{"formula": "rock-salt lithium iodide", "observed": "optical gap 5.94 eV (lowest exciton peak)", "xc": "HSE06@PBE", "theoretical lowest direct bandgap [eV]": 5.460}
{"formula": "tetragonal platinous sulfide", "case": "+1% axial strain in the [001] direction", "observed": "unstrained PtS (P42/mmc): optical gap 0.8 eV (298 K)", "xc": "GW (G0W0 from PBEsol)", "theoretical lowest direct bandgap [eV]": 1.303}
{"formula": "marcasite-type iron diselenide", "xc": "DFT-PBEsol", "theoretical lowest direct bandgap [eV]": 0.883}
{"formula": "B2NAs", "sg": "No. 115", "case": "+1.5% axial strain in the [110] direction", "xc": "DFT-HSE06", "theoretical lowest direct bandgap [eV]": 0.696}
{"formula": "cassiterite (tin(IV) oxide)", "case": "-0.5% axial strain in the [001] direction", "observed": "unstrained SnO2 (tetragonal, P42/mnm): band gap 3.6 eV", "xc": "DFT-r2SCAN", "theoretical lowest direct bandgap [eV]": 1.704}
{"formula": "AlGa2PAs2", "sg": "No. 119", "xc": "HSE06@PBE", "theoretical lowest direct bandgap [eV]": 2.140}
{"formula": "zinc-blende cadmium monosulfide", "sg": "No. 216", "case": "biaxially strained by -1% in the (111) plane", "observed": "unstrained CdS (zincblende, F-43m): band gap 2.4 eV (300 K, direct)", "xc": "DFT-PBEsol", "theoretical lowest direct bandgap [eV]": 0.963}
{"formula": "K2MgCl4", "sg": "I4/mmm", "xc": "optB88-vdW", "theoretical lowest direct bandgap [eV]": 5.197}
{"formula": "InAlP2", "sg": "P3m1", "observed": "Al0.5In0.5P (alloy, F-43m): smallest direct gap 2.61 eV (film, 6e+17 carriers per cm³, p-type cladding layer in laser structure, photoreflectance)", "xc": "GW (G0W0 from PBE)", "theoretical lowest direct bandgap [eV]": 2.421}
{"formula": "zinc-blende AlP", "sg": "F-43m", "case": "-1% uniaxial strain along [111]", "observed": "unstrained AlP (zincblende, F-43m): smallest direct gap 3.63 eV (at zone centre, extrapolated to 0 K)", "xc": "DFT-r2SCAN", "theoretical lowest direct bandgap [eV]": 3.908}
{"formula": "caesium auride", "sg": "No. 221", "case": "biaxially strained by +1.6% in the (110) plane", "xc": "HSE06@PBE", "theoretical lowest direct bandgap [eV]": 1.525}
{"formula": "cubic gallium(III) antimonide", "case": "under uniaxial strain of -3% in the [001] direction, other dimensions fixed", "observed": "unstrained GaSb (zincblende, F-43m): band gap 0.75 eV (300 K)", "xc": "PBE0", "theoretical lowest direct bandgap [eV]": 1.768}